Crystal, Symmetry, Case, Method, Remark, Result, experimental value
ZrPtGe, "F-43m, #216", -, PET-OMat-S (machine-learned potential), -, min. optical phonon freq. at Γ (imag. as negative) 167.3 cm⁻¹, -
CdZn5S3Se3, "P3m1, #156", -, HSE06 hybrid DFT, -, calculated smallest valence-to-conduction band gap at the same k-point 2.309 eV, -
NaRbTeSe, "P3m1, #156", -, DFT (PBEsol), -, ΔEf -0.70 eV atom⁻¹, -
YScCu2, "P4/mmm, #123", -, HSEsol, -, mean density of states in a window of roughly ±0.2 eV centred on EF 0.476 states/eV per atom; ⟨vF⟩ 5.855 10⁵ m/s, -
YScGe2, Amm2, -, AM05, -, mean density of states in a window of roughly ±0.2 eV centred on EF 0.507 states/eV per atom; ⟨vF⟩ 4.514 10⁵ m/s, -
Cs3RbAu2P2, "Pm, #6", -, DFT-LDA, -, volume 31.0 Å3/atom, -
FeCuO, "P4/nmm, #129", -, DFT (PBEsol), not the ground state, crystal density 7.317 g/cm^3, -
Zn2SiO4, "I-42m, #121", 3 GPa, PET-OMat-S+D3(BJ) (machine-learned potential), -, volume 12.2 Å3/atom, Zn2SiO4 (R-3) at ambient pressure: volume = 12.46 Å³/atom (diffraction)
Ni5AgSn2, "Amm2, #38", -, r2SCAN meta-GGA, -, mean density of states in a window of roughly ±0.2 eV centred on EF 0.588 states/eV per atom, -
Tl4GeSb2Te, "I-42m, #121", -, HSE06 hybrid DFT, doubtful: it includes the strain energy of another functional's geometry, ΔEf 0.06 eV atom⁻¹, -
InGa5P6, "R3, #146", -, mBJ, -, calculated bandgap 2.16 eV, -
RbTlTe, "R3m, #160", -, DFT (PBEsol), -, c13 12.82 GPa; c33 23.63 GPa; c44 8.88 GPa; Poisson's ratio νH in the Hill approximation 0.322; longitudinal acoustic velocity (polycrystalline average) 1.954 km s⁻¹; vt (polycrystal) 1.000 km s⁻¹, -
GaS, Fmm2, -, DFT-LDA, -, volume 20.9 Å3/atom, GaS (P63/mmc): volume = 21.57 Å³/atom (diffraction)
Cu10SnGe, C2/m, at 3 GPa, SG4, -, mean density of states in a window of roughly ±0.4 eV centred on EF 0.287 states/eV per atom, -
Y2PdAl6, "P-3m1, #164", -, r2SCAN meta-GGA, -, calculated bandgap 0.00 eV, -
Pb2CdSn2S5, R-3m, -, r2SCAN meta-GGA, -, calculated bandgap 0.44 eV, -
SrZn2GaSi, I4mm, -, HSE06 hybrid DFT, -, c33 137.3 GPa; c44 61.47 GPa; Poisson's ratio νH in the Hill approximation 0.169; longitudinal acoustic velocity (polycrystalline average) 4.997 km s⁻¹; vt (polycrystal) 3.153 km s⁻¹; Debye temperature ΘD from the average sound velocity 381.3 K, -
In2GaAlAs4, "P3m1, #156", constrained to the In2GaAlP4 lattice, HSE06 hybrid DFT, -, min. optical phonon freq. at Γ (imag. as negative) 28.23 cm⁻¹, -
Re9CN2, "P-62m, #189", -, r2SCAN meta-GGA, -, crystal density 19.37 g/cm^3; mean NN distance 2.285 Å; lattice parameter a 4.888 Å; length of lattice vector c 7.106 Å; mean N–neighbor distance (6 nearest neighbors) 2.152 Å; mean C–neighbor distance (6 nearest neighbors) 2.147 Å, -
NiSbTe, "Pmn21, #31", -, r2SCAN meta-GGA, -, lattice parameter a 3.939 Å; lattice constant b 5.306 Å; length of lattice vector c 6.323 Å; crystal density 7.741 g/cm^3; mean NN distance 2.580 Å, -
Hf4AlC2Te, "P-6m2, #187", -, AM05, -, ΔEf -0.79 eV atom⁻¹, -
Ti4GeC2Sb, P-6m2, -, PET-OMAD-S (machine-learned potential), without LO-TO splitting, highest optical phonon frequency at Γ 618 cm⁻¹, -
YBiO3, R-3, -, DFT (PBEsol), -, "min. optical phonon freq. at Γ (imag. as negative) 101.8 cm⁻¹; average κL at 300 K 3.300 W/(m·K); κph(300 K) perpendicular to the c axis 3.431 W/(m·K); lattice thermal conductivity κL along c at 300 K 3.038 W/(m·K); κl,avg (300 K, no isotope scattering) 3.300 W/(m·K)", -
Sr3CdC4N8, R-3m, -, WC, -, average electron effective mass 0.58 m_e, -
MgPd2In, Fm-3m, -, PET-OMat-S (machine-learned potential), without LO-TO splitting, highest optical phonon frequency at Γ 235 cm⁻¹, -
Zr3Rh2NiGa3, P-62m, -, DFT (PBEsol), -, c33 202.5 GPa; c44 89.57 GPa; Poisson's ratio νH in the Hill approximation 0.314; longitudinal acoustic velocity (polycrystalline average) 5.473 km s⁻¹; vt (polycrystal) 2.849 km s⁻¹; Debye temperature ΘD from the average sound velocity 375.8 K, -
InGa2Se2, R3m, -, DFT-LDA, -, volume 21.6 Å3/atom, -
NaK3TiS4, "P-43m, #215", -, M08-SO, -, calculated bandgap 3.48 eV, -
Al2SiTe, "I-42d, #122", -, AFQMC, -, cohesive energy 3.782 eV atom⁻¹, -
RuBiSe, "P21/c, #14", -, r2SCAN meta-GGA, -, average electron effective mass 0.49 m_e, -
Ta4Nb, "R-3m, #166", -, HSE06 hybrid DFT, -, mean density of states in a window of roughly ±0.2 eV centred on EF 1.087 states/eV per atom; Voigt–Reuss–Hill shear modulus 61.51 GPa; VRH Young's modulus 167.4 GPa; c11 282.3 GPa; c12 151.2 GPa; c13 162.6 GPa, -
RbLiGa2S4, "I-4, #82", "(100) plane strained biaxially by +3%, remaining dimensions unchanged", HSE06 hybrid DFT, -, calculated smallest valence-to-conduction band gap at the same k-point 3.382 eV; strain energy per atom 9.545 meV atom⁻¹; mean in-plane stress (negative in compression) 1.993 GPa, -